{"formula": "ZrLa2S5", "sg": "Pnma, orthorhombic", "case": "on the r2SCAN structure", "xc": "DD-r2SCANH with spin-orbit coupling", "computed energy band gap [eV]": 2.07}
{"formula": "CaSi2B2O8", "sg": "Pnma, orthorhombic", "xc": "r2SCAN+rVV10", "low-frequency dielectric constant": 6.9, "measured": "static permittivity = 6.74 (by parallel-plate capacitance, on a single crystal)"}
{"formula": "KV2O13I3", "sg": "Ima2, orthorhombic", "xc": "AM05", "cell parameter a [Å]": 13.788, "b lattice parameter [Å]": 10.368, "cell parameter along the c axis [Å]": 8.024, "measured": "a = 14.136, b = 10.201, c = 8.064 Å (293 K, diffraction, on the paper's own axes)"}
{"formula": "ZrGeTe4", "sg": "Cmc21", "case": "on the r2SCAN+rVV10 structure", "xc": "HSE", "computed energy band gap [eV]": 0.75, "measured": "optical gap = 0.5 eV (roughly, an indirect gap, at room temperature, from a Tauc plot, on bulk flakes)"}
{"formula": "NaH3Se2O6", "sg": "P21/c", "case": "on the r2SCAN structure", "xc": "HSE", "computed energy band gap [eV]": 5.80, "measured": "optical gap = 4.95 eV (α, single crystal, 293 K, optical absorption edge)"}
{"formula": "EuO", "sg": "Fm-3m, cubic", "xc": "optB86b-vdW", "m_spin(Eu) [Bohr magnetons]": 6.55, "measured": "ordered moment = 6.9 μB (rock salt, for Eu)"}
{"formula": "Pb3BiP3O12", "sg": "Cc, monoclinic", "xc": "r2SCAN+rVV10", "cell parameter a [Å]": 10.351, "b lattice parameter [Å]": 14.616, "cell parameter along the c axis [Å]": 8.952, "β [°]": 125.25}
{"formula": "ErPO4", "sg": "I41/amd", "xc": "r2SCAN+D4", "remark": "without LO-TO splitting", "highest optical phonon frequency at Γ [cm^-1]": 1072, "measured": "highest zone-centre phonon = 1058 cm⁻¹ (295 K, micro-Raman)"}
{"formula": "Li6Rb5B11O22", "sg": "C2, monoclinic", "xc": "HSE06+D3", "V/N [Å³ per atom]": 12.0, "measured": "volume = 12.34 Å³/atom (153 K, diffraction)"}
{"formula": "triclinic WCuO4", "xc": "vdW-DF-cx", "single-crystal elastic constant C33 [GPa]": 184, "single-crystal elastic constant C44 [GPa]": 71.7, "single-crystal elastic constant C66 [GPa]": 72.8}
{"formula": "rock-salt LaN", "sg": "Fm-3m, cubic", "xc": "BLYP", "V/N [Å³ per atom]": 19.4, "measured": "volume = 18.62 Å³/atom (diffraction)"}
{"formula": "phase II CsNO3", "xc": "PBE+D3", "cell parameter a [Å]": 11.004, "cell parameter along the c axis [Å]": 7.790, "measured": "a = 10.95, c = 7.8 Å (diffraction)"}